Computed values

According to HISS, FrScSe2 [R-3m] (constrained to the FrLuSe2 lattice) has a calculated direct band gap of 2.926 eV.
According to r2SCAN, MgHg3S2Te2 [R3m] (remark: without LO-TO splitting) has a highest Γ-point phonon frequency of 276 cm⁻¹.
According to PBEsol, Sc4InGaN6 [P2/m] has a lowest zone-centre optic mode frequency (negative when imaginary) of 98.28 cm⁻¹.
According to r2SCAN, Ag5BrI4 [I4/mmm] (-2% isotropic strain within the (110) plane) has an energy relative to the unstrained structure of 4.613 meV per atom and a mean in-plane stress (negative in compression) of -1.410 GPa.
At the r2SCAN+SOC level, Ti3IrCuIn3 [P-6] shows a formation energy per atom of -0.4 eV per atom.
At the r2SCAN level, LaZr2Ni [P4/mmm] shows a ρ of 7.189 g cm⁻³, a mean nearest-neighbour distance of 2.905 Å, a unit-cell parameter a of 3.300 Å, a c-axis lattice parameter of 8.060 Å and an average Zr-site bond length (5 nearest neighbors) of 2.818 Å.
At the r2SCAN level, NbWMo4 [P3m1] shows a resistivity ρ at 300 K of 5 μΩ cm.
At the HSE06 level, AcSCl [F-43m] (+1% isotropic strain within the (111) plane) shows a calculated Eg of 4.8 eV.
At the PET-OMat-S (machine-learned potential) level, Sc4HfTiIn6 [I4/mmm] shows a V/N of 22 Å^3/atom.
At the WC level, InGa2Ge [P4/mmm] shows a calculated Eg of 0.0 eV.
According to TPSS, InAlMo2O8 [P-3m1] (+1% isotropic strain within the (0001) plane) has a V/N of 17 Å^3/atom.
At the r2SCAN level, BeZnTe2 [P-4m2] shows a V/N of 26 Å^3/atom.
According to DD-r2SCANH, CdZn2S2Se [I-4m2] has a calculated Eg of 2.7 eV.
According to PBEsol, BaSr3Cl4F4 [I4mm] has a C11 of 98.10 GPa, a C12 of 24.32 GPa, a C13 of 27.49 GPa, a C33 of 79.67 GPa and a C44 of 15.70 GPa.
According to HSE06, Au2HgSnSSe3 [Cm] (remark: doubtful: the k-points may have missed a band edge, or a crossing of bands) has a calculated Eg of 0.3 eV.
At the r2SCAN level, Al3BN2P2 [Pm] (remark: doubtful: the gap is so narrow that the bands may be inverted) shows a hole eff. mass (directional harmonic avg.) of 0.387 m_0.
According to r2SCAN, Ni5Al3 [Cmmm] (+2% biaxial strain in the (010) plane) has a unit-cell parameter a of 6.721 Å, a length of lattice vector b of 7.228 Å, a c-axis lattice parameter of 3.800 Å, a ρ of 6.737 g cm⁻³, a mean nearest-neighbour distance of 2.442 Å and a distance from nickel to the closest atom in its first coordination shell of 2.412 Å. In the lab, unstrained Ni5Al3 (Cmmm) shows a density of 6.7 g/cm³.
At the HISS+SOC level, Hg4SeTe3 [I-42m] (remark: doubtful: so small a gap may close between the k-points) shows a calculated Eg of 0.0 eV.
At the PBEsol+D3 level, AgZnSO4F [C2/c] shows an average electron effective mass of 0.43 m_0.
According to PBEsol, InBN2 [P-4m2] (-1.5% [001] uniaxial strain) has a V/N of 10 Å^3/atom.
According to PET-OMat-S (machine-learned potential), AgZn2AlTe4 [I-42m] has a compression modulus of 42 GPa.
At the MACE-MPA-0 (machine-learned potential) level, TiCu2Pt [P4mm] shows a modulus of rigidity (Hill average) of 44.79 GPa, an isotropic Young's modulus in the Voigt–Reuss–Hill (VRH) scheme of 121.6 GPa, a C11 of 176.8 GPa, a C12 of 108.9 GPa, a C13 of 134.7 GPa and a C33 of 175.7 GPa.
At the PBEsol level, Ti3Mo2Ni [P4/mmm] (remark: without LO-TO splitting) shows a highest Γ-point phonon frequency of 291 cm⁻¹.
According to PBEsol, MgZn2O3 [I4/mmm] (+0.8% isotropic strain within the (001) plane) has a V/N of 10 Å^3/atom.
According to r2SCAN, MgHgSi2As3P [P1] (remark: without LO-TO splitting) has a highest Γ-point phonon frequency of 453 cm⁻¹.
At the DD-r2SCANH level, CdAl2S4 [R-3m] shows a calculated direct band gap of 3.337 eV. Measurements on CdAl2S4 (I-4) find a band gap of 3.94 eV (single crystal, 85 K, transmittance and reflectance).
According to r2SCAN, Mg2Zn4S3Se3 [P2/m] (remark: doubtful: the gap is so narrow that the bands may be inverted) has a hole eff. mass (directional harmonic avg.) of 0.584 m_0.
At the BLYP level, BaPd2Al3 [P6/mmm] (remark: doubtful: it relaxed to a cell whose proportions differ from the given one's by over 8%) shows a V/N of 22 Å^3/atom.
According to r2SCAN+rVV10, MgCoGe [P4/nmm] has a V/N of 15 Å^3/atom.
According to RPA@r2SCAN, ZrTiO2 [P321] has a mixing energy relative to TiO and ZrO in the P-62m structure of 32.20 meV per atom.
According to PBEsol, SrMg2N2 [P-3m1] (uniaxially strained by +1.5% along [1-100], zero transverse strain) has an energy relative to the unstrained structure of 1.699 meV per atom and a σ_uniaxial (tensile > 0) of 2.840 GPa.
According to rVV10, Zr2Sn2PtS10 [P-3m1] (at a pressure of 1.5 GPa) has a V/N of 22 Å^3/atom.